| Crystal | Symmetry | System | Method | Remark | Result | measured |
|---|---|---|---|---|---|---|
| tetragonal Hf₃ZrO₈ | I-42m, tetragonal | - | PBE | doubtful: it includes the strain energy of another functional's geometry | formation energy -3.6 eV/atom | - |
| monoclinic Ta₆O₁₃ | C2/m, monoclinic | +1.6% biaxial strain parallel to (001) | PBE | doubtful | energy relative to the unstrained cell 8.333 meV/atom | - |
| trigonal WMoS₃Te | P3m1, trigonal | - | LAK | - | theoretical smallest direct gap 0.779 eV | - |
| orthorhombic KCoVO₄ | Pnma, orthorhombic | - | PBE+U | - | net magnetic moment 0.0 μB/atom | - |
| rhombohedral ZrWTi₂C₄ | R-3m, rhombohedral | +3% biaxial strain parallel to (0001) | PBEsol | - | density of states within about 0.2 eV of the Fermi level 0.332 states/eV per atom; energy relative to the unstrained cell 32.12 meV/atom; mean in-plane stress, positive in tension 15.51 GPa | - |
| hexagonal BaTaTe₃ | P6₃/mmc, hexagonal | at 4.5 GPa | PBEsol | - | lattice constant a 7.432 Å; lattice constant c 5.945 Å; density 8.187 g/cm³; mean distance to the nearest neighbour 2.924 Å; shortest distance from Ba to its first shell of neighbours 3.560 Å; longest distance from Ba to its first shell of neighbours 3.721 Å | - |
| orthorhombic Hf₂ZrS₆ | Immm, orthorhombic | - | PBEsol | - | density 6.046 g/cm³; mean distance to the nearest neighbour 2.664 Å; lattice constant a 4.362 Å; lattice constant b 6.168 Å; lattice constant c 13.08 Å; mean distance from the S site to its 4 nearest neighbours 2.671 Å | - |
| orthorhombic HfZrTa₂W₂ | Pmma, orthorhombic | - | LDA | - | formation energy -0.1 eV/atom | - |
| rhombohedral CaHfAs₂ | R-3m, rhombohedral | +1% biaxial strain parallel to (0001) | MACE-MPA-0 (machine-learned potential) | - | volume 23 Å³/atom | - |
| trigonal NbZr₂W₃N₆ | P3m1, trigonal | - | revPBE | - | density of states within about 0.4 eV of the Fermi level 0.476 states/eV per atom | - |
| monoclinic CdZn₃Te₄ | Pm, monoclinic | - | rSCAN | - | theoretical smallest direct gap 1.561 eV | - |
| Sn₃PbS₂Se₂ | - | sheet, strained -0.75% along both in-plane axes | PBEsol | - | energy relative to the unstrained cell 1.073 meV/atom; mean in-plane stress, positive in tension -0.490 N/m | - |
| monoclinic InGa₂BN₄ | Cm, monoclinic | at 5 GPa | PBEsol | - | hole mass (harmonic mean over directions) 0.464 m_e | - |
| hcp Cd | P6₃/mmc, hexagonal | uniaxially strained by +0.75% along [11-20] | PET-MAD-S 1.6 (machine-learned potential) | - | volume 22 Å³/atom | unstrained Cd (P63/mmc): volume 21.59 Å³/atom (diffraction) |
| 2H-SiC | P6₃mc, hexagonal | input structure: wurtzite (B4) | PBE+D3 | - | energy relative to the Pmma structure -804.8 meV/atom | - |
| ScP2 | P6/mmm | - | PBEsol | - | density 3.660 g/cm³; mean distance to the nearest neighbour 2.519 Å; lattice constant a 4.038 Å; lattice constant c 3.435 Å; mean distance from the P site to its 3 nearest neighbours 2.331 Å | - |